In experiments on bulk Pt0.5Ni0.5 (alloy, disordered fcc, Fm-3m), the band gap is 0 eV (a metal, no gap). DFT (PBE) gives the (100) surface plane of Ni-Pt compound NiPt (C2/m, no. 12) (slab thickness = 4.4 Å) a theoretical band gap of 0.00 eV.

Experimentally, bulk SnO2 (P42/mnm) has a band gap of 3.6 eV (bulk). PBE0@PBE predicts that tetragonal rutile SnO₂(001) surface (slab thickness = 4.8 Å) has a theoretical band gap of 2.80 eV.

r2SCAN+D3(BJ) gives ordered K₀.₅Na₀.₅SbO₃ (R3, no. 146) a theoretical band gap of 3.43 eV.

HSE06@PBE predicts that ordered W₀.₅Mo₀.₅O₃ (Pm, no. 6) has a theoretical band gap of 2.95 eV.

Experiment gives BaZr0.5Sn0.5O3 (alloy, Pm-3m) a band gap of 4.2 eV (UV-vis diffuse reflectance at room temperature). WC predicts that Ba2ZrSnO6 (P4/mmm) has a theoretical band gap of 2.15 eV.

GLLB-SC predicts that ordered CdTe₀.₅S₀.₅ (Cm, no. 8) has a theoretical band gap of 1.72 eV.

In experiments on bulk SiO2 (amorphous, fused silica), the band gap is 9.0 eV (298 K). DFT (PBEsol) gives SiO₂(110) surface (C222₁, no. 20) (slab thickness = 4.4 Å) a theoretical band gap of 5.49 eV.

When PbI2 (P63mc) is measured, the optical gap is 2.58 eV (nanostructure, 3 layers, 3 nm, 4 K, exciton photoluminescence peak wavelength). LAK gives an atomically thin sheet of 12R-PbI₂ (R3̄m, no. 166) (2 monolayers) a theoretical band gap of 3.01 eV.

In the lab, C (graphene) shows a band gap of 0.0 eV (monolayer, large-area graphene, zero-gap). HSE06 hybrid DFT gives an atomically thin sheet of C (Fmmm, no. 69) (3 monolayers) a theoretical band gap of 0.00 eV.

DFT (PBEsol) gives GeBi2SeTe3 (R3m) a theoretical band gap of 0.31 eV.

In the lab, MnSi (P213) shows a band gap of 0 eV (a metal, no gap). AM05 predicts that B20 MnSi (P213) has a theoretical band gap of 0.00 eV.

HSEsol gives Tl₃NbSe₄ (thallium niobium selenide) (I4̄3m, no. 217) a theoretical band gap of 2.79 eV.

When SnSSe (alloy, P-3m1) is measured, the band gap is 1.59 eV (nanostructure, diffuse reflectance). HSE06@PBE gives an atomically thin sheet of SnSSe (P3m1, no. 156) (3 monolayers) a theoretical band gap of 1.34 eV.

HSE06@PBE gives the (101̄0) surface plane of Cs₅RbCl₆ (cesium rubidium chloride) (P3̄m1, no. 164) (slab thickness = 8.4 Å) a theoretical band gap of 4.66 eV.

r2SCAN+D3(BJ)-ATM gives ordered Sc₀.₇₅Al₀.₂₅N(112̄0) surface (R3̄m, no. 166) (slab thickness = 6.2 Å) a theoretical band gap of 1.49 eV.

When bulk BiSb3Te6 (alloy, R-3m) is measured, the band gap is 0.17 eV (FTIR absorption edge). PBE+D3(BJ) predicts that an atomically thin sheet of BiSb₃Te₆ (Cm, no. 8) (1-layer slab) has a theoretical band gap of 0.34 eV.